Computed values

* Sc2O3 (space group C2/m): PBEsol average volume per atom 11.8 Å³/atom; vs observed: Sc2O3 (Ia-3): volume 11.92 Å³/atom (diffraction)
* copper trifluoride (space group C2/m, no. 12), biaxially strained by -2.4% in the (001) plane: r²SCAN+rVV10 average volume per atom 11.4 Å³/atom
* AgPdMg<sub>2</sub> (space group P4/mmm, no. 123): MACE-MPA-0 (machine-learned potential) average volume per atom 17.4 Å³/atom
* Ta2Ga5Co (space group C222): r2SCAN average volume per atom 15.2 Å³/atom
* AuMoHf<sub>2</sub> (space group Fm-3m, no. 225): PBEsol+SOC average volume per atom 18.0 Å³/atom
* Bi<sub>2</sub>Fe (space group Pnnm, no. 58): PBEsol (remark: doubtful: it relaxed to a cell whose proportions differ from the given one's by over 8%) average volume per atom 22.6 Å³/atom
* B<sub>2</sub>AlInPAs<sub>3</sub> (space group Cm, no. 8): PBEsol average volume per atom 18.5 Å³/atom
* Sc<sub>3</sub>PS<sub>2</sub> (space group Immm, no. 71): PBEsol average volume per atom 17.4 Å³/atom